First-principles data

We ran PBE on InAl$_4$P$_3$As$_2$ (R3m, No. 160) and found that its theoretical electronic band gap is 1.34 eV.
We ran LDA on a sheet of WTiS2Se2 (Cm) (2 layers) and found that its workfunction is 5.98 eV.
We ran vdW-DF-C09 on the (11-20) surface of MoP (P-6m2) (6.4 Å film) (remark: doubtful: it includes the strain energy of another functional's geometry) and found that its surface energy σ is 2.91 J/m².
We ran r²SCAN on the (11-20) surface of Si2CGe (P3m1) (8.5 Å film) (remark: doubtful: it includes the strain energy of another functional's geometry) and found that its surface energy σ is 0.32 J/m².
We ran LDA (VWN) on Pb$_3$GeSe$_4$ (I4/mmm, No. 139) (remark: doubtful: it includes the strain energy of another functional's geometry) and found that its mixing energy relative to PbSe and GeSe in the I4/mmm structure is 41.21 meV/atom.
We ran PBE on Ni$_2$InBi (100) (Pmn2$_1$, No. 31) (d$_{slab}$ = 6.1 Å) and found that its average nearest-neighbor distance ⟨d$_{NN}$⟩ is 2.581 Å, its slab thickness between the outermost nuclei is 4.616 Å and its minimum interatomic distance is 2.484 Å.
Experiment gives bulk SnS (orthorhombic layered, Pnma) a band gap of 1.15 eV (80 K, optical absorption). We ran HSE06@PBE on the (010) surface of SnS (Pnma) (8.1 Å film) and found that its theoretical electronic band gap is 1.67 eV.
When ZnGePAs (11-20) (R3m, No. 160) (d$_{slab}$ = 8.0 Å) is calculated with PET-OMat-S (machine-learned potential), the surface energy σ is 0.43 J/m².